DFT results

rhombohedral Eu2AlTaO6 (R-3) was studied in DFT-PBE, where its density ρ equals 8.41 g/cm3, its signed distance to the hull of all other phases (positive above) equals -17 meV atom⁻¹ and its atomization energy per atom equals 6.43 eV/atom. monoclinic CoSO4·H2O (C2/c) was studied in r2SCAN+U, where its density ρ equals 3.24 g/cm3 and its signed distance to the hull of all other phases (positive above) equals -24 meV atom⁻¹. Experimentally, it has a density of 3.075 g/cm³. monoclinic K2CrTe2 (C2/m) was studied in r2SCAN+rVV10, where its maximum on-site magnetic moment equals 3.67 μ_B, its volume magnetization μ0M equals 0.26 T and its energy change from FM to the most stable non-FM ordering equals 7 meV per magnetic atom. Li9Fe2Pd9 (P4mm) was studied in DFT-r2SCAN (remark: the magnetic order is undecided), where its magnetic moment equals 0.3 μB/atom. cubic LiCo3Rh4 (Im-3m) (double counting: fixed, kelvin: 600) was studied in PBEsol+DMFT at 600 K with a fixed double counting, where its spectral weight on magnetic ions normalised to the total at the poorer edge of the DMFT energy gap, assigned 0 if there is no gap or a broad band sets it equals 0.0 %. Within DFT-r2SCAN, monoclinic WO2 (P21/c) is found to have a formation energy from the elements of -2.1 eV/atom. Experiment gives it a formation enthalpy of -589.6 kJ/mol (298 K, Kubaschewski thermochemical tables). Within DFT-r2SCAN, RaWO4 (P4/nbm) (no spin) is found to have a bulk modulus B of 56 GPa. rhombohedral Hg2CdF4 (R-3m) was studied in DFT-PBE, where its atomic volume equals 19 A^3/atom. ZrAl3C3 (P-6m2) was studied in DFT-r2SCAN, where its bulk modulus B equals 191 GPa. CsReBr4 (C2/c) was studied in r2SCAN+rVV10, where its magnetic moment equals 0.0 μB/atom. tetragonal Y2Tc3NiP4 (P-4m2) was studied in r2SCAN+rVV10 (remark: the magnetic order is undecided), where its maximum on-site magnetic moment equals 0.32 μ_B, its volume magnetization μ0M equals 0.00 T, its unsigned degree of spin polarisation at EF equals 0.0 % and its energy change from FM to the most stable non-FM ordering equals -1 meV per magnetic atom. Within DFT-r2SCAN, rhombohedral La3O3(BO3) (R-3) is found to have a density ρ of 5.50 g/cm3 and an atomization energy per atom of 6.81 eV/atom.